Computed values

Cs2AgBiBr6 (Fm-3m), at 2 GPa by PBEsol (remark: without LO-TO splitting) => highest-frequency Γ mode without LO–TO splitting 196 cm^-1; vs observed: Cs2AgBiBr6 (Fm-3m): highest zone-centre phonon = 177 cm⁻¹ (by Raman spectroscopy, on a single crystal)
GaAu3Sr2 (Pmm2, no. 25) by PBEsol (remark: without LO-TO splitting) => highest-frequency Γ mode without LO–TO splitting 191 cm^-1
CoTa2 (I4/mcm, no. 140) by r2SCAN => density of states N(E) averaged over approximately EF ± 0.4 eV 0.872 states/eV per atom
NiAg2W (Pmmm, no. 47) by HSE06 => V/N 15 A^3/atom
AlCaNO (Pmc21, no. 26) by DD-RSH-CAM => calculated minimum vertical band gap 4.563 eV
Li3MoS3F3 (R3) by PBEsol => harmonic average of the effective mass of holes over crystal directions 0.307 mₑ
InCuGeS4 (I-4, no. 82), +1% biaxial strain in the (100) plane by HSE06 => calculated bandgap energy 2.3 eV
Al5AsSb4 (Imm2, no. 44) by r2SCAN => ρ 4.127 g cm⁻³, average nearest-neighbor distance 2.592 Å, unit-cell parameter a 4.300 Å, length of lattice vector b 21.50 Å, cell parameter along the c axis 6.066 Å, average of the 4 shortest interatomic distances from the Al site 2.633 Å
Sr2Zn3CdO6 (C2) by PBEsol => V/N 13 A^3/atom
Al4InP3As2 (R3m, no. 160), at 1.5 GPa by SevenNet-0 (machine-learned potential) => V/N 22 A^3/atom
Zn2Zr3Hf (P4mm, no. 99), on the lattice of HfZr3Cu2 by AM05 => density of states N(E) averaged over approximately EF ± 0.2 eV 0.997 states/eV per atom
Mo3TiSi2C6 (P3m1, no. 156), +1.5% uniaxial strain along [0001] by r2SCAN => density of states N(E) averaged over approximately EF ± 0.4 eV 0.415 states/eV per atom, strain energy 2.817 meV/atom, uniaxial stress (+ tensile, − compressive) 4.820 GPa
MnMo2Re (F-43m, no. 216) by r²SCAN+SOC (remark: not the ground state; doubtful) => net spin moment 0.5 Bohr magnetons per atom
Au2Rb3I (Immm, no. 71) by MS1 => V/N 48 A^3/atom
NbOClBr2 (C2, no. 5), -1.6% uniaxial strain along [100] by TASK => calculated bandgap energy 2.7 eV
Ge2S3 (R-3m, no. 166) by rVV10 => calculated bandgap energy 0.0 eV